Computed values

In the lab, In2Te5 (phase not stated) shows a formation enthalpy of -191.7 kJ/mol. With PET-OMat-S (machine-learned potential), we obtain for In2Te5 in I4/m a formation energy of -0.24 eV per atom.
With PET-OMat-S (machine-learned potential), we obtain for Ti3MoN2 in C222 a formation energy of -1.10 eV per atom.
Calculations on Sn2BiTaO6 in Pmm2 with DFT-LDA (remark: doubtful: it includes the strain energy of another functional's geometry) yield a formation energy of -1.91 eV per atom.
Calculations on Al5As4Sb in R3m with GGA-PBEsol yield a formation energy of -0.34 eV per atom.
With GGA-PBE, we obtain for ScSbSeTe2 in R3m (remark: doubtful: it includes the strain energy of another functional's geometry) a formation energy of -0.74 eV per atom.
With PET-MAD-S 1.6 (machine-learned potential), we obtain for PdGe in P6_3/mmc a formation energy of -0.07 eV per atom.
Calculations on SnPb2CGe2 in P3m1 with PW91 (remark: doubtful: it includes the strain energy of another functional's geometry) yield a formation energy of 0.65 eV per atom.
With GGA-PBE, we obtain for Co2WTeO8 in P2 a formation energy of -1.28 eV per atom.
Calculations on Al3B5N8 in P3m1 with r2SCAN+D3(BJ)-ATM yield a formation energy of -0.63 eV per atom.
With DFT-LDA, we obtain for elpasolite Cs2LiLaBr6 a formation energy of -2.14 eV per atom.
Calculations on Y3LuSi6N8O6 in Cm with GGA-PBEsol yield a formation energy of -2.21 eV per atom.
Measurements on AlSb (F-43m) find a formation enthalpy of -50.4 kJ/mol. Calculations on AlSb in Immm with GGA-PBEsol yield a formation energy of 0.05 eV per atom.
With GGA-PBEsol, we obtain for Pd3Au3Sn2 in R-3m a formation energy of -0.27 eV per atom.
With PET-OMat-S (machine-learned potential), we obtain for Fe3Pt3PdNi5 in Pm a formation energy of -0.14 eV per atom.
As measured, AgBiSe2 (P-3m1) has a formation enthalpy of -94.1 kJ/mol (298 K, EMF). With revPBE+D3(BJ), we obtain for AgBiSe2 in I4_1/amd a formation energy of -0.22 eV per atom.
Calculations on ordered CdSe0.5Te0.5 in P4/nmm (relaxed from P4/nmm) with rev-vdW-DF2 yield a formation energy of -0.36 eV per atom.